{"compound": "half-Heusler YNiBi", "system": "(110)-oriented surface, 11.3 Å film", "method": "DFT (r2SCAN)", "E_vac − EF [eV]": 3.6}
{"compound": "ScBiSb₂Te₆", "system": "point defect Cd_Sb (site 1 of 2) in a sheet, 1 in 4", "method": "DFT-PBEsol", "remark": "doubtful", "E_vac − EF [eV]": 5.1}
{"compound": "ordered Ta₀.₅Nb₀.₅N", "space_group": "Cmc2₁", "system": "(110)-oriented surface, 4.1 Å film", "method": "DFT-PBEsol", "E_vac − EF [eV]": 3.1}
{"compound": "SnBi₂Te₄", "system": "point defect I_Te (6-fold site) in a sheet, 6.25% I", "method": "DFT-PBEsol", "E_vac − EF [eV]": 4.1}
{"compound": "PdAl₂", "space_group": "Fm3̄m", "system": "(111)-oriented surface, 17.2 Å film", "method": "DFT-PBE", "E_vac − EF [eV]": 4.1}
{"compound": "rutile WO₂", "system": "(100)-oriented surface, 7.5 Å film", "method": "AM05", "E_vac − EF [eV]": 5.9, "experiment": "WO2 (P21/c): work function = 4.95 eV"}
{"compound": "graphite (C)", "space_group": "P6₃/mmc", "system": "2D sheet, 1 layer", "method": "DFT (LDA)", "E_vac − EF [eV]": 4.5, "experiment": "C (graphene, P63/mmc): work function = 4.34 eV (monolayer, film)"}
{"compound": "ZrTa2C3", "space_group": "P-3m1", "system": "(10-10) surface, 8.3 Å film", "method": "DFT-PBEsol", "E_vac − EF [eV]": 4.5}
{"compound": "MoAl₁₂", "space_group": "Im3̄", "system": "(001)-oriented surface, 3.8 Å film", "method": "DFT-PBE", "E_vac − EF [eV]": 4.2}
{"compound": "marcasite FeTe₂", "space_group": "Pnnm", "system": "(010)-oriented surface, 9.2 Å film", "method": "DFT-PBEsol", "remark": "doubtful", "E_vac − EF [eV]": 4.8}
{"compound": "TiTaSi₂", "space_group": "P6̄m2", "system": "(010)-oriented surface, 7.3 Å film", "method": "vdW-DF-cx", "E_vac − EF [eV]": 3.3}
{"compound": "NiFe", "system": "(101)-oriented film, about 10 Å thick ({111} on the underlying cubic axes), with Ru for the outermost Fe", "method": "DFT (r2SCAN)", "E_vac − EF [eV]": 5.2}